{"compound": "lutetium fluoride", "space_group": "P63/m", "method": "r²SCAN", "V/N [Å3/atom]": 12.6}
{"compound": "Rb4I3Br", "space_group": "Pm-3m", "method": "r2SCAN+rVV10", "V/N [Å3/atom]": 46.8}
{"compound": "CrV2B2", "space_group": "P4/mbm", "method": "r²SCAN", "V/N [Å3/atom]": 9.4}
{"compound": "Au2Pt4K3", "space_group": "Imma", "method": "r²SCAN", "V/N [Å3/atom]": 20.3}
{"compound": "Sr7V2O14P4", "space_group": "P-3m1", "method": "r2SCAN+U", "V/N [Å3/atom]": 16.4}
{"compound": "Pb6NdLi", "space_group": "P4/mmm", "method": "r²SCAN", "V/N [Å3/atom]": 28.7}
{"compound": "IrOsLaP", "space_group": "P4/nmm", "method": "r²SCAN", "V/N [Å3/atom]": 19.7}
{"compound": "Pb2IClF2", "space_group": "P4mm", "method": "r2SCANh", "V/N [Å3/atom]": 23.6}
{"compound": "Ag3SCl", "space_group": "R3", "method": "r2SCAN+rVV10", "V/N [Å3/atom]": 21.1}
{"compound": "LaIrO3", "space_group": "Pnma", "method": "r²SCAN", "V/N [Å3/atom]": 12.7}
{"compound": "LuLiRb2F6", "space_group": "Fm-3m", "method": "HSE", "V/N [Å3/atom]": 15.7}
{"compound": "FeNa4O3", "space_group": "Cc", "method": "r²SCAN", "V/N [Å3/atom]": 14.8, "lab value": "volume = 14.99 Å³/atom (diffraction)"}
{"compound": "Mn4La6P4O7", "space_group": "P-4m2", "method": "r²SCAN", "V/N [Å3/atom]": 18.3}
{"compound": "NiFeVO4", "space_group": "Imma", "method": "HSE", "V/N [Å3/atom]": 10.3}
{"compound": "RbFeF3", "space_group": "P4/mmm", "method": "r2SCAN+rVV10", "V/N [Å3/atom]": 14.3}
{"compound": "Ni2CaSi4", "space_group": "I4/mmm", "method": "r²SCAN", "V/N [Å3/atom]": 17.9}
{"compound": "Li5BO4", "space_group": "Pbca", "method": "r2SCAN+rVV10", "V/N [Å3/atom]": 7.8}
{"compound": "glaucochroite (MnCaSiO4)", "method": "r²SCAN", "V/N [Å3/atom]": 12.7}
{"compound": "HfScRbO4", "space_group": "P-1", "method": "HSE", "V/N [Å3/atom]": 17.0}
{"compound": "PdSrSb", "space_group": "Pnma", "method": "r2SCAN+rVV10", "V/N [Å3/atom]": 24.5}
{"compound": "VBr2", "space_group": "P-3m1", "method": "r2SCAN+U+rVV10", "V/N [Å3/atom]": 25.6}
{"compound": "PtSmGe", "space_group": "Pnma", "method": "GGA-PBE", "V/N [Å3/atom]": 20.5}
{"compound": "AlCdGeN3", "space_group": "Cc", "method": "r²SCAN", "V/N [Å3/atom]": 12.1}
{"compound": "BeMn", "space_group": "P63mc", "method": "r²SCAN", "V/N [Å3/atom]": 10.6}